Computed values

formula  symmetry  case  functional  remark  result  expt.
Ba2ZrNbO6  P4/mmm  -2% uniaxial strain along [100]  PBE  -  theoretical electronic band gap 0.0 eV  -
Ge$_{3}$Si$_{5}$  Cm  -  GFN1-xTB (tight binding)  -  cell volume per atom 23 Å^3/atom  -
Ga4AsSb3  Cm  at 1 GPa  LDA  -  theoretical electronic band gap 0.0 eV  GaAs0.25Sb0.75 (alloy, F-43m) at ambient pressure: band gap = 0.68 eV (polycrystal, 300 K, optical)
Hf$_{8}$Al$_{2}$C$_{3}$N$_{3}$  P3m1  -  LDA  -  near-Fermi-level density of states (DOS, window half-width ≈ 0.4 eV) 0.325 states/eV per atom  -
yttrium scandium indium nitride Y$_{9}$Sc$_{2}$InN$_{12}$  C2/m  uniaxial [001] strain of +1%  PBE  -  cell volume per atom 14 Å^3/atom  -
gallium indium oxide GaInO$_{3}$  Cm  -  PBEsol  -  cell volume per atom 12 Å^3/atom  GaInO3 (P63/mmc): volume = 11.42 Å³/atom (diffraction)
W$_{3}$S$_{5}$Te  -  isolated sheet  HSE06  doubtful  E$_{vac}$ − E$_{CBM}$ 3.1 eV  -
AuNiSn$_{2}$ intermetallic  P-6m2  under biaxial strain of -1.2% in the (0001) plane  MACE-MPA-0 (machine-learned potential)  -  strain energy E$_{s}$ 2.333 meV atom⁻¹; direction-averaged in-plane stress σ$_{ip}$ (positive for tension) -1.490 GPa  -
GaAl$_{2}$PAs$_{2}$  I-4m2  -  PBE0@PBE  -  theoretical electronic band gap 2.7 eV  -
Mo2S3Se  Pmn21  -  rev-vdW-DF2  -  total-energy difference E − E(ordered Pmm2) -2.798 meV atom⁻¹  -
1T-PtTe$_{2}$  -  -  rev-vdW-DF2  -  lowest zone-center optical phonon frequency (negative if imaginary) 101.3 1/cm  -
hafnium zirconium oxide HfZrO$_{4}$  Pmmn  under biaxial strain of +0.8% in the (001) plane  HSE06@PBE  -  theoretical E$_{g}$^dir 6.171 eV  -
Fe2CoNi  P4/mmm  -  PET-OMat-S (machine-learned potential)  doubtful: it relaxed to a cell whose proportions differ from the given one's by over 8%  lowest zone-center optical phonon frequency (negative if imaginary) 177.9 1/cm  -
TiAl$_{3}$ intermetallic  I4/mmm  constrained to the VAl$_{3}$ lattice  PET-MAD-S 1.6 (machine-learned potential)  -  lowest zone-center optical phonon frequency (negative if imaginary) 243.8 1/cm  -
PtGeSTe  R3m  -  PET-OMat-S (machine-learned potential)  -  C$_{44}$ 37.73 GPa; Poisson's ratio (Hill) 0.342; longitudinal sound velocity v$_{l}$ (polycrystalline) 3.474 km s⁻¹; v$_{t}$ (polycrystal) 1.704 km s⁻¹; Debye temperature derived from elastic moduli 207.6 K  -
3R-MoSe$_{2}$  R3m  under biaxial strain of +1.5% in the (0001) plane  PBE+D3(BJ)  without LO-TO splitting  highest optical phonon frequency at Γ 341 1/cm  MoSe2 (2H, P63/mmc): highest zone-centre phonon = 353 cm⁻¹ (few layers, film, 2 layers, 300 K, confocal Raman)